When Li₃PO₂S₂ (space group Pca2₁, no. 29) is calculated with r2SCAN, the calculated minimum direct band gap is 4.31 eV.

When RbZr₂F₉ (space group Pnma, no. 62) is calculated with HSE06, the calculated minimum direct band gap is 7.95 eV.

We ran r2SCAN on Sr7W4O19 (space group C2) and found that its calculated minimum direct band gap is 3.29 eV.

When B2 KCl is calculated with HSE06, the calculated minimum direct band gap is 6.76 eV. Measurements on KCl (Fm-3m) find an optical gap of 7.8 eV (lowest absorption peak).

We ran HSE06 on SbAs3S6 (space group P-1) and found that its calculated minimum direct band gap is 2.81 eV.

When SnBrF (space group Cmcm, no. 63) is calculated with HSE06, the calculated minimum direct band gap is 2.79 eV.

When Pb₃IBrF₄ (space group I4mm, no. 107) is calculated with r²SCAN+rVV10, the calculated minimum direct band gap is 2.93 eV.

We ran HSE06 on Li₂CaSiO₄ (space group Pmn2₁, no. 31) and found that its calculated minimum direct band gap is 7.09 eV.

We ran HSE06 on LiZnSiPN4 (space group Pc) and found that its calculated minimum direct band gap is 5.98 eV.

We ran HSE06 on NaCa₄Ta₃S₁₂ (space group I4̄2d, no. 122) and found that its calculated minimum direct band gap is 3.31 eV.

When LaBiAl2O6 (space group R3) is calculated with r2SCAN, the calculated minimum direct band gap is 4.01 eV.

When SrGaH5 (space group P21) is calculated with HSE06, the calculated minimum direct band gap is 2.97 eV.